Calculated properties

r²SCAN run on ordered Rb0.5K0.5Sn (C2/c) finished: E_form = -0.36 eV per atom
r²SCAN run on CeFe2AsN (Cmcm) finished: atomic volume = 14.5 Å3/atom
r²SCAN run on CaMnIrO6 (P-31c) finished: atomic volume = 12.2 Å3/atom
r2SCAN+rVV10 run on YPt2Ge (P63/mmc) finished: atomic volume = 18.4 Å3/atom
r2SCAN+U fit to orders, Monte Carlo run on CoF3 (C2/c), transition: Néel finished: T_N (fit to magnetic configurations) = 373 K; vs measured: CoF3 (R-3c): Néel temperature 460 K
r²SCAN run on brannerite-type magnesium metavanadate finished: atomic volume = 11.2 Å3/atom; vs measured: volume 11.28 Å³/atom (diffraction)
G0W0@r2SCAN run on lithium hydrosulfide (C2), start: r²SCAN finished: minimum direct gap from r²SCAN-based G₀W₀ = 6.57 eV, G₀W₀/r²SCAN gap difference E_g(direct) − E_g(fundamental) = 0.00 eV
r²SCAN run on ferroelectric LiNbO3 (R3c) finished: bulk modulus B = 117 GPa; vs measured: bulk modulus 112 GPa
r²SCAN run on ZrNbSi (I4/mmm) finished: E_form = -0.80 eV per atom
GGA-PBE run on BaAuIn (Pnma) finished: net magnetic moment μ = 0.00 μB/atom
r²SCAN run on NaCoTiO4 (P21/m) finished: atomic volume = 11.3 Å3/atom
r2SCAN+rVV10 run on TlLaMnO4 (P4/nmm) finished: atomic volume = 14.2 Å3/atom
r²SCAN run on VMo2Si6 (C222) finished: atomic volume = 13.1 Å3/atom
r²SCAN run on YMg3N3 (P63/mmc) finished: E_form = -1.17 eV per atom
r²SCAN run on Rh2CuIn (Fm-3m) finished: E_form = -0.21 eV per atom
r2SCAN+rVV10 run on Pt2SBr2 (Pmmm) finished: E_form = -0.36 eV per atom
r²SCAN run on VMnGe (Pmmn) (remark: the magnetic order is undecided) finished: net magnetic moment μ = 0.48 μB/atom
GGA-PBE run on Rh2MnPb (Fm-3m) finished: ρ_calc = 11.86 g/cc, ΔE vs. competing phases = 91 meV/atom, cohesion energy = 4.64 eV per atom, density of states at the Fermi level = 0.49 per eV per atom
GGA-PBE run on MgIrPdIn (F-43m) finished: E_form = -0.44 eV per atom
r2SCAN+U run on MgNi6O7 (R-3) finished: calculated smallest direct band-gap energy E_g,dir = 3.79 eV
r2SCAN+rVV10 run on BaBe(OH)4 (P4bm) finished: E_form = -1.90 eV per atom
r2SCAN+rVV10 run on cobalt chloride (Cm) finished: net magnetic moment μ = 0.50 μB/atom
GGA-PBE run on Cs2PbSe2 (C2/m) finished: calculated E_gap = 0.93 eV
r2SCAN+U run on Cs2MnV2O6Br2 (Cmm2) finished: atomic volume = 22.3 Å3/atom
HSE run on NaCu2P (R-3m) finished: net magnetic moment μ = 0.00 μB/atom
GGA-PBEsol run on RbLuF4 (P21/m) finished: atomic volume = 14.3 Å3/atom
r2SCANh run on Na4LiAu3O4 (Pmn21) finished: net magnetic moment μ = 0.00 μB/atom
r²SCAN run on ReSiB (I4mm) finished: ρ_calc = 11.40 g/cc, ΔE vs. competing phases = 302 meV/atom, cohesion energy = 6.25 eV per atom, density of states at the Fermi level = 0.07 per eV per atom
r²SCAN run on Ba7NiIn2 (Imm2) finished: largest local moment = 0.26 μ_B, volume magnetization μ_0M = 0.02 T, Fermi-level spin polarization magnitude = 34 %, ferromagnetic stabilization energy relative to the lowest competing magnetic order = 15 meV per magnetic atom
r²SCAN run on MoPtGa3Al3 (Cmmm) finished: ρ_calc = 6.54 g/cc, ΔE vs. competing phases = 215 meV/atom, cohesion energy = 4.11 eV per atom, density of states at the Fermi level = 0.15 per eV per atom
r2SCAN+D3 run on Sb(AsF6)F2 (P1) finished: ρ_calc = 4.13 g/cc, ΔE vs. competing phases = 40 meV/atom
HSE run on Ba2GeH4 (Fmm2) finished: calculated E_gap = 1.21 eV